Simulation summary

SnFeRuZr (space group P-43m, No. 215) was studied in PET-OMat-S (machine-learned potential), where its volume per atom equals 16.1 A^3/atom.
L11 PtCu (space group R-3m) was studied in DFT (r2SCAN), where its density of electronic states g(E) within roughly 0.4 eV on either side of the Fermi level equals 0.493 states/eV per atom.
A Br_Se center (next to 1 Cd, 2 Pb and 3 Sn) in Sn2CdPbSe4 (space group P2/m, No. 10) (1 in 16) was studied in DFT (PBEsol) (remark: doubtful), where its ΔE_sub equals -0.01 eV.
Experiment gives PbCl2 (Pnma) a band gap of 4.86 eV (probably a direct gap, at an unstated temperature, from optical spectra, on microcrystals embedded in NaCl). Within DFT (PBEsol), alpha-PbCl2 (0 0 1) (19.9 Å film) is found to have a theoretical E_gap of 2.73 eV.
A sheet of Mo4TeSe2S5 was studied in Stillinger-Weber (force field), where its mixing energy relative to isostructural Mo2SeS3 and Mo2Te3Se sheets equals 16.91 meV per atom.
Al3NbTi2 (10-10) (space group P-3m1, No. 164) (7.8 Å film) was studied in optB88-vdW (remark: doubtful: it includes the strain energy of another functional's geometry), where its surface energy σ equals 1.94 J/m2.
The (100) surface of VNi5 (space group Cmmm) (3.5 Å film) was studied in MEAM (force field), where its surface energy σ equals 2.10 J/m2.
Within DFT (PBEsol), AlNiRuMg (1 1 0) (space group F-43m, No. 216) (4.2 Å film) is found to have a work function φ of 3.96 eV.
Within r2SCAN+rVV10, a Pb_Ga center in Ga2Te5 (space group I4/m, No. 87) (1 in 16) is found to have a net μ_spin per cell of 1 Bohr magnetons and a maximum atom-resolved spin moment of 0.113 Bohr magnetons.
A neutral Va_O center in CrKO2 (space group P63/mmc, No. 194) (32-atom cell) was studied in HSE12 (remark: not the ground state), where its theoretical largest Eg near the Fermi energy equals 2.566 eV, its theoretical E_LUMO − E_HOMO equals 2.566 eV, its net μ_spin per cell equals 24 Bohr magnetons and its maximum atom-resolved spin moment equals 2.665 Bohr magnetons.
Within DSH, a neutral P_Ga center in Al3GaPAs3 (space group Pmm2, No. 25) (32-atom cell) is found to have a theoretical E_LUMO − E_HOMO of 0.708 eV.
A W_Cu center in stannite ZnCu2GeSe4 (space group I-42m, No. 121) (1 in 8) was studied in MS1 (remark: doubtful: it includes the strain energy of another functional's geometry), where its ΔE_sub equals 3.46 eV.
When the (001) surface of Ta (Im-3m) is measured, the work function is 4.15 eV (single crystal, (001) face). bcc Ta (0 0 1) (4.9 Å film) was studied in HSEsol, where its work function φ equals 3.76 eV.
Within DFT (PBEsol), a neutral Mn vacancy (site 2 of 2) in Mn4CuAl5 (space group P4/mmm) (40-atom cell) is found to have a density of electronic states g(E) within roughly 0.4 eV on either side of the Fermi level of 0.545 states/eV per atom, a spin polarization near the Fermi level of -33.14 %, a net μ_spin per cell of 32.56 Bohr magnetons and a maximum atom-resolved spin moment of 2.320 Bohr magnetons.
Within DFT (r2SCAN), In3CuRh2La3 (space group P-62m, No. 189) is found to have an E_f of -0.71 eV atom⁻¹.
A neutral Va_Te center (site 3 of 4) in Zn7CdSe2Te6 (space group Pmm2, No. 25) (32-atom cell, from the pure elements) was studied in PET-MAD-S 1.6+D3(BJ) (machine-learned potential), where its defect formation energy equals 3.21 eV.
A S_Se center in famatinite-type Cu3AsSe4 (1 in 16) was studied in optB88-vdW (remark: doubtful: it includes the strain energy of another functional's geometry), where its ΔE_sub equals -0.38 eV.
Within optB88-vdW, a Sn_As center (site 1 of 3) in AlGaBAs3 (space group Cm, No. 8) (1 in 18) (remark: doubtful) is found to have a net μ_spin per cell of 0.333 Bohr magnetons and a maximum atom-resolved spin moment of 0.058 Bohr magnetons.
Within DFT (PBEsol), Pb5S2Se3 (space group Immm, No. 71) is found to have a theoretical E_gap of 0.17 eV.
A neutral In-on-As antisite (site 2 of 4) in In5AlAs4Sb2 (space group P3m1) (36-atom cell) was studied in DFT (PBEsol) (remark: doubtful: the moment doesn't fit the electron count, so bands are partly filled on this k-mesh), where its net μ_spin per cell equals 1.114 Bohr magnetons and its maximum atom-resolved spin moment equals 0.127 Bohr magnetons.
A neutral Va_Co center in CoIrW6 (space group Pm-3, No. 200) (32-atom cell) was studied in DFT (r2SCAN), where its average outward relaxation of the first-neighbor shell around the defect equals -0.029 angstrom and its displacement d_max of the most displaced host atom equals 0.032 angstrom.
Within DFT (PBEsol), Al2Fe3Si (space group P63/mmc, No. 194) is found to have a lattice constant a of 4.781 angstrom and a length of lattice vector c of 7.270 angstrom.
Within DFT (r2SCAN), a neutral Sn vacancy in Ba3Zn2Sn2 (space group C2/m) (28-atom cell, from the pure elements) is found to have a defect formation energy of 1.77 eV.
Within hybrid DFT (HSE06), Zr3Fe2Si4 (0 1 0) (space group C2/m, No. 12) (5.8 Å film) is found to have a net spin moment of 0.56 Bohr magnetons per atom.
Ba6NO3F2 (space group C2/m) was studied in hybrid DFT (HSE06) (remark: doubtful: it includes the strain energy of another functional's geometry), where its E_f equals -2.32 eV atom⁻¹.
Ni7Co5B4 (space group P1, No. 1) was studied in DFT (r2SCAN), where its volume per atom equals 9.1 A^3/atom.
Within MACE-MPA-0 (machine-learned potential), Zn2Rh5Ti (1 0 0) (space group I4/mmm, No. 139) (3.9 Å film) is found to have a surface energy σ of 1.92 J/m2.
TiZrS2Se2 (space group Cm, No. 8) was studied in MGGAC, where its theoretical E_gap equals 0.55 eV.
BiNbTi6 (space group Amm2, No. 38) was studied in hybrid DFT (HSE06), where its density of electronic states g(E) within roughly 0.4 eV on either side of the Fermi level equals 0.742 states/eV per atom.
Within DFT (r2SCAN), TiVNi2SiGe3 (space group C2/m) is found to have an E_f of -0.21 eV atom⁻¹.
Ga4Cu2YCa (1 1 0) (space group Amm2, No. 38) (5.3 Å film) was studied in hybrid DFT (HSE06) (remark: doubtful: it includes the strain energy of another functional's geometry), where its surface energy σ equals 1.25 J/m2.
Within hybrid DFT (HSE06), GaNiRuMn (space group F-43m, No. 216) is found to have a density of electronic states g(E) within roughly 0.4 eV on either side of the Fermi level of 0.301 states/eV per atom, a spin polarization near the Fermi level of 23.71 % and a maximum atom-resolved spin moment of 3.988 Bohr magnetons.